Crystal	Symmetry	System	Theory	Result	measured
As4Cs4NiPt	#12	-	r²SCAN	volume 33.4 Å³/atom	-
CdGeIn3N5	#20	-	HSE06	calculated band gap 0.88 eV	-
CaLaNi4	#216	-	r²SCAN	volume 15.6 Å³/atom	-
InPd5Zr3	#129	-	r²SCAN	bulk modulus 144 GPa	-
Au2O4Sr	#131	-	r²SCAN+rVV10, with faces that a learned potential relaxed and DFT didn't	formation energy of a 5 nm particle, from slabs that a learned potential relaxed and DFT didn't -1.032 eV per atom	-
AlBiO3	#148	-	r²SCAN+rVV10	density 6.70 g/cm³; energy above competing phases 63 meV/atom; cohesive energy 5.26 eV/atom	AlBiO3 (perovskite, R3c): density 8.201 g/cm³ (from unit-cell volume)
Bi7Cu11S23Sb5	#6	-	r²SCAN	bulk modulus 47 GPa	-
GeLi2MgSe4	#31	-	HSE06	calculated least direct gap 2.88 eV; calculated band gap with spin-orbit coupling 2.75 eV	-
SrSnTe2	Pmn21	(010) surface	r²SCAN	surface energy 0.19 J/m2	-
K2YF5	Cmcm	-	HSE06	calculated least direct gap 8.16 eV; calculated band gap with spin-orbit coupling 8.16 eV	-
CaSc4O6	Cmcm	neutral O vacancy	r²SCAN	change of the net moment by a vacancy 0.00 μB	-
CaAg2MgF6	P21/c	-	a hybrid's calculation of manganese's light (HSE06 ΔSCF on r²SCAN+U's structure, scaled to measurement)	energy of Mn²⁺'s emission 2.21 eV	-
Al3SbTe6(30-31) surface	#163	-	r²SCAN	surface energy 0.20 J/m2	-
Li4Sb2Sr(0001) surface	#166	-	r²SCAN+rVV10	surface energy 0.47 J/m2	-
PaFe	Cmcm	no spin	r²SCAN+rVV10	density 13.54 g/cm³; cohesive energy 5.91 eV/atom; states at Fermi level 0.766 per eV per atom	-
Au2CsGa4Ru2	#139	-	r²SCAN+rVV10	density 9.01 g/cm³; energy above competing phases 209 meV/atom; cohesive energy 3.94 eV/atom; states at Fermi level 0.48 per eV per atom	-